With r2SCAN+rVV10, we obtain for AgCrP₂S₆ (P2/c) (under uniaxial strain of +1.2% in the [001] direction) (remark: not the ground state) a net magnetic moment μ of 0.30 μB/atom.

With MACE-MPA-0 (machine-learned potential), we obtain for TiMnCoGa (F4̄3m) a longitudinal sound speed in the polycrystalline material of 5.845 km s⁻¹, a speed of sound (shear waves, polycrystal) of 3.331 km s⁻¹ and a Debye temperature derived from elastic moduli of 471.9 K.

With SCAN+rVV10, we obtain for Ba5Ga6 (P-6m2) a density of states within about 0.4 eV of the Fermi energy of 0.568 states/eV per atom.

With MN12-SX, we obtain for Cd₇HgSe₇Te (P3m1) a theoretical E_gap of 0.62 eV.

When CdGeAs2 (I-42d) at ambient pressure is measured, the band gap is 0.53 eV. With GW (G₀W₀@HSE06), we obtain for chalcopyrite CdGeAs₂ (at 1 GPa) a theoretical Eg^dir of 0.730 eV.

Experiment gives BaCoO2 (P3121) a volume of 16.62 Å³/atom (diffraction). With SevenNet-0 (machine-learned potential), we obtain for BaCoO₂ (Cmme) an atomic volume of 15.7 A^3/atom.

With r²SCAN, we obtain for Y₂WMoGe₂C (Cm) a shortest Ge–neighbor distance in the first coordination shell of 2.574 Å and a maximum first-shell bond length around germanium of 2.663 Å.

With r²SCAN, we obtain for Hf₃NiN (Cmcm) a Debye temperature derived from elastic moduli of 370.7 K.

With HSE06+D3, we obtain for alpha-CF₄ (C2/c) an electron effective mass of 0.67 mₑ.

With r²SCAN, we obtain for L12 PdCu₃ (Pm3̄m) (under uniaxial strain of +0.75% in the [110] direction) a mass per unit volume of 9.897 g/cc, a mean nearest-neighbor separation of 2.599 Å, a shortest Pd–neighbor distance in the first coordination shell of 2.599 Å, a maximum first-shell bond length around palladium of 2.620 Å and a mean transverse strain ε_trans of -0.250 %.

Calculations on wolframite InTaO₄ (P2/c) (under uniaxial strain of -3% in the [100] direction) with GGA-PBEsol yield an E(ε) − E(0) of 4.724 meV/atom and an applied uniaxial stress (σ > 0 for tension) of -3.917 GPa.

Calculations on Nb₂CoZn (P4/mmm) with rMS-RPBEl yield a formation enthalpy of -0.06 eV per atom.

Experimentally, unstrained Mn3Ge (D0_22, I4/mmm) has a saturation moment per atom of 0.23 μB (298 K, composition Mn3.4Ge). Calculations on L12 Mn₃Ge (Pm3̄m) (under biaxial strain of +1.6% in the (111) plane) with GGA-PBEsol yield a net magnetic moment μ of 1.27 μB/atom.

Calculations on CrInTe₄ (P2/m) (under uniaxial strain of -4.5% in the [010] direction) with SevenNet-l3i5 (machine-learned potential) yield an E(ε) − E(0) of 6.194 meV/atom and an applied uniaxial stress (σ > 0 for tension) of -1.485 GPa.

Calculations on V₂ZrCo₃ (P4/mmm) with GGA-PBEsol yield a lowest q = 0 optical phonon frequency ν_opt (minus sign if imaginary) of 95.25 cm^-1.

With HSE, we obtain for Ni₂CuSn₄ (R3̄m) an atomic volume of 18.6 A^3/atom.

As measured, C6H8N2O2 (P21/c) at ambient pressure has a volume of 9.13 Å³/atom (100 K, diffraction). Calculations on C₆H₈N₂O₂ (P2₁/c) (at 1.5 GPa) with BEEF-vdW yield an atomic volume of 8.8 A^3/atom.

With r²SCAN, we obtain for Ru₄CoPtAl₆ (P4/mmm) (under biaxial strain of +1% in the (001) plane) a density of states within about 0.4 eV of the Fermi energy of 0.578 states/eV per atom, an E(ε) − E(0) of 2.906 meV/atom and an average in-plane stress (σxx + σyy)/2 (tensile > 0) of 3.699 GPa.

Calculations on Cs2AuCuTe2 (C2/m) with HSE yield a mass per unit volume of 4.805 g/cc, a mean nearest-neighbor separation of 2.977 Å, a length of lattice vector a of 16.73 Å, a b of 5.784 Å, a cell length c of 5.582 Å and an interaxial angle β in the conventional cell of 90.34 deg.

Calculations on KAgO₂ (Pmmm) (under biaxial strain of -3% in the (001) plane) with PET-MAD-S 1.6 (machine-learned potential) yield an E(ε) − E(0) of 12.72 meV/atom and an average in-plane stress (σxx + σyy)/2 (tensile > 0) of -4.565 GPa.

Calculations on A15 Ti₃Ir (Pm3̄n) (under uniaxial strain of +0.75% in the [110] direction) with r2SCAN-L (remark: doubtful: the cells may differ in a second way, such as a distortion that only some of them made, so their differences needn't come from the stated change) yield a density of states within about 0.2 eV of the Fermi energy of 1.277 states/eV per atom.

With r²SCAN, we obtain for NiAs-type NiSe a density of states within about 0.2 eV of the Fermi energy of 0.584 states/eV per atom, an average band velocity magnitude at EF of 4.248 10⁵ m/s, a modulus of rigidity (Hill average) of 24.01 GPa, an E_Hill of 67.70 GPa, a second-order elastic constant C11 of 172.0 GPa and a second-order elastic constant C12 of 124.0 GPa.

With r²SCAN, we obtain for TiNbMoAl₂ (P1̄) a density of states within about 0.2 eV of the Fermi energy of 0.706 states/eV per atom.

With GGA-PBEsol, we obtain for Na3Cu3Sb2Se2S6 (P1) a mass per unit volume of 3.764 g/cc, a mean nearest-neighbor separation of 2.383 Å, a length of lattice vector a of 6.539 Å, a b of 6.665 Å, a cell length c of 8.648 Å and an average Sb-site bond length (4 nearest neighbors) of 2.437 Å.

With GGA-PBEsol, we obtain for Ce₂AgAuSi₂ (P3m1) a length of lattice vector a of 4.323 Å, a cell length c of 7.836 Å, a mass per unit volume of 8.397 g/cc, a mean nearest-neighbor separation of 2.719 Å, a shortest Au–neighbor distance in the first coordination shell of 2.496 Å and a maximum first-shell bond length around gold of 2.496 Å.

Measurements on PtTe2 (P-3m1) find a = 4.025, c = 5.224 Å (trigonal 1T (CdI2 type), single crystal, X-ray diffraction) and a density of 9.8 g/cm³ (CdI2 type, single crystal, slightly Pt-deficient, trace S, hydrostatic weighing). Calculations on PtTe₂ (P3̄m1) with r²SCAN yield a length of lattice vector a of 4.047 Å, a mass per unit volume of 9.622 g/cc, a mean nearest-neighbor separation of 2.706 Å, a shortest Te–neighbor distance in the first coordination shell of 2.706 Å and a maximum first-shell bond length around tellurium of 2.706 Å.

With MS-PBEl, we obtain for LaTiO₃ (P6₃/mmc) (remark: doubtful) a density of states within about 0.2 eV of the Fermi energy of 0.244 states/eV per atom.

With DFT-LDA, we obtain for Hf₃ScAs₂ (P4̄m2) a theoretical E_gap of 0.00 eV.

With GGA-PBEsol, we obtain for La₂TiN₂Se₂ (I4/mmm) (lattice parameters set to La₂ZrN₂Se₂ values) a theoretical E_gap of 0.15 eV.

Calculations on TiP (Fm3̄m) with MACE-MPA-0 (machine-learned potential) yield a longitudinal sound speed in the polycrystalline material of 7.296 km s⁻¹, a speed of sound (shear waves, polycrystal) of 4.522 km s⁻¹ and a Debye temperature derived from elastic moduli of 602.4 K.

With r²SCAN, we obtain for MgCd7O8 (Cm) an atomic volume of 15.8 A^3/atom.

Calculations on CAuClSe (Cmcm) (under biaxial strain of -0.5% in the (010) plane) with rVV10 yield an atomic volume of 25.7 A^3/atom.